Within r²SCAN, FeNi5Ga2 (space group I4/mmm) is found to have a magnetic moment of 0.54 Bohr magnetons per atom.
In2Al3Sb5 (space group I-4m2) was studied in DFT-LDA, where its wavenumber of the lowest-lying optical phonon at the Brillouin zone centre (negative if imaginary) equals 37.12 cm^-1.
Within PET-OMat-S (machine-learned potential), Au3S4TiTl (space group P-43m) is found to have a polycrystalline shear modulus in the Voigt-Reuss-Hill approximation of 9.47 GPa, a Young's modulus (Voigt–Reuss–Hill average) of 26.50 GPa, a single-crystal elastic constant C11 of 65.50 GPa, a single-crystal elastic constant C12 of 33.22 GPa, a single-crystal elastic constant C44 of 6.52 GPa and a largest normal-mode wavenumber at the simulation cell's Brillouin-zone center of 381.6 cm^-1.
Cs2N2Te (space group R-3m) was studied in SCAN, where its mean atomic volume equals 35.9 A^3/atom.
BrCaClO2Sr2 (space group I4mm) was studied in PBEsol+D3, where its mean atomic volume equals 20.3 A^3/atom.
Within HSE06+D3(BJ), Hf4S6Se4V (space group P3m1) is found to have a DOS within ~0.4 eV of EF of 0.111 states/eV per atom, a spin polarisation of the electronic states near the Fermi level of 72.23 % and a maximum spin magnetic moment on a single atom of 1.680 μB.
Rb4SSe (space group R-3m) (on the lattice of K4SSe) was studied in ωB97X, where its calculated smallest direct gap equals 7.393 eV.
Lu2MgZn (space group P4/mmm) was studied in GGA-PBEsol, where its DOS within ~0.2 eV of EF equals 0.941 states/eV per atom, its mean Fermi speed equals 2.640 10⁵ m/s, its polycrystalline shear modulus in the Voigt-Reuss-Hill approximation equals 27.57 GPa, its Young's modulus (Voigt–Reuss–Hill average) equals 70.89 GPa, its single-crystal elastic constant C11 equals 84.95 GPa and its single-crystal elastic constant C12 equals 40.75 GPa.
STeZn2 (space group P3m1) (ε_[11-20] = +2%, uniaxial) was studied in Stillinger-Weber (force field), where its mean atomic volume equals 24.3 A^3/atom.
Within EAM (force field), MgTi5 (space group P-6m2) is found to have a mean atomic volume of 18.6 A^3/atom.
Within HSE, SiSn (space group R-3m) is found to have a calculated electronic band gap of 0.00 eV.
HfRe4Zr (space group F-43m) was studied in PET-OMat-S (machine-learned potential), where its ΔEf equals -0.34 eV atom⁻¹.
Within HSE06+D3, ClInS (space group P21/m) is found to have a mean atomic volume of 28.2 A^3/atom.
Within GGA-PBEsol, ClFLu2O6S2 (space group Pm) is found to have a ΔEf of -2.35 eV atom⁻¹.
InMgSc2 (space group Cmcm) was studied in HSE, where its Debye temperature ΘD from the average sound velocity equals 350.0 K.
As measured, RbSrCO3F (P-6m2) has a volume of 16.65 Å³/atom (293 K, diffraction). RbSrCO3F (space group P-6m2) was studied in GGA-PBEsol, where its mean atomic volume equals 16.4 A^3/atom.